Calculated properties

With PBEsol, we obtain for VNbCN (P-6m2) an energy of formation of -0.8 eV per atom. Calculations on Mg3Zn5O8 (P3m1) (P3m1 atomic arrangement with 12% mixed pairs) with PBE (remark: doubtful: it includes the strain energy of another functional's geometry) yield an energy of formation of -1.9 eV per atom. With r²SCAN, we obtain for Sr2BiNbO6 (Amm2) an energy of formation of -2.6 eV per atom. Calculations on LuKTe2 (I4/mcm) with SevenNet-0 (machine-learned potential) yield an energy of formation of -1.2 eV per atom. With PET-OMAD-S (machine-learned potential), we obtain for Sc4In3N7 (R-3m) (R-3m order with 43% unlike pairs) an energy of formation of -1.1 eV per atom. Experimentally, CuSe (α, P63/mmc) has a formation enthalpy of -39.5 kJ/mol (298.15 K, direct synthesis calorimetry). With rev-vdW-DF2, we obtain for copper monoselenide (CuSe) (P6_3/mmc) (starting from the NiAs-type structure) (remark: doubtful: it includes the strain energy of another functional's geometry) an energy of formation of -0.1 eV per atom. With PET-MAD-S 1.6 (machine-learned potential), we obtain for Cu2HgTiTe4 (I-42m) an energy of formation of -0.3 eV per atom. With r2SCAN+D3(BJ), we obtain for AsTe (P63/mmc) (started as NiAs type) an energy of formation of 0.2 eV per atom. Calculations on GeSb2O6 (P-31m) with MACE-MPA-0 (machine-learned potential) yield an energy of formation of -1.5 eV per atom. In experiments on Ga2O3 (C2/m), the formation enthalpy is -1089 kJ/mol (298 K, Kubaschewski thermochemical tables). Calculations on alpha-Ga2O3 (R-3c) with PBE+D2 (remark: doubtful: it includes the strain energy of another functional's geometry) yield an energy of formation of -1.9 eV per atom. Calculations on Cd2SeTe (P3m1) with MACE-MPA-0 (machine-learned potential) yield an energy of formation of -0.5 eV per atom. With PET-OMAD-S (machine-learned potential), we obtain for Ba2Sb (I4/mmm) an energy of formation of -0.9 eV per atom. Calculations on Mn3Ru3In2C2 (P4mm) with PBE (remark: doubtful: it includes the strain energy of another functional's geometry) yield an energy of formation of 0.0 eV per atom. With PET-MAD-S 1.6 (machine-learned potential), we obtain for Zn3STe2 (I4/mmm) an energy of formation of -0.4 eV per atom. Calculations on Sn2Si3C5 (R3m) with LDA (remark: doubtful: it includes the strain energy of another functional's geometry) yield an energy of formation of 0.7 eV per atom. Calculations on HfTiN2 (C2/m) with PBEsol yield an energy of formation of -1.9 eV per atom. Calculations on NbMoS3Se (P3m1) with LDA (remark: doubtful: it includes the strain energy of another functional's geometry) yield an energy of formation of -1.1 eV per atom. Calculations on PdCoB2 (Pmn21) with PET-OMat-S (machine-learned potential) yield an energy of formation of -0.2 eV per atom. Calculations on Ba2SnPbO6 (P4/mmm) with PBEsol yield an energy of formation of -2.0 eV per atom. Calculations on B2 NbRu with PBE yield an energy of formation of -0.2 eV per atom. Calculations on RuCo2TiSi8 (P4/mmm) with PBEsol yield an energy of formation of -0.4 eV per atom. With revPBE, we obtain for GaAlN2 (P3m1) (P3m1 order with 17% unlike pairs) an energy of formation of -0.7 eV per atom. With LDA, we obtain for CdZnTe2 (R-3m) an energy of formation of -0.2 eV per atom. Calculations on GaBN2 (R3m) with LDA yield an energy of formation of -0.8 eV per atom. With MACE-MPA-0 (machine-learned potential), we obtain for WReSe4 (P-6m2) (remark: doubtful: it includes the strain energy of another functional's geometry) an energy of formation of -0.3 eV per atom. Calculations on HfZr2SiO8 (I-4) with SevenNet-0 (machine-learned potential) yield an energy of formation of -3.2 eV per atom. Calculations on VMn2 (P6_3/mmc) with TPSS (remark: doubtful: it includes the strain energy of another functional's geometry) yield an energy of formation of -0.1 eV per atom. Calculations on KLaTi2O6 (Fm-3m) with MS2 (remark: doubtful: it includes the strain energy of another functional's geometry) yield an energy of formation of -3.1 eV per atom. Calculations on TmNi3Al2 (P6/mmm) with PBE yield an energy of formation of -0.6 eV per atom. Calculations on Ga5AlP6 (P3m1) with PBEsol yield an energy of formation of -0.4 eV per atom. With rSCAN, we obtain for MgCd4O5 (I-4) (remark: doubtful: it includes the strain energy of another functional's geometry) an energy of formation of -1.5 eV per atom. With vdW-DF-C09, we obtain for Ni3Ag2Cu3In4 (P3m1) (remark: doubtful: it includes the strain energy of another functional's geometry) an energy of formation of 0.1 eV per atom.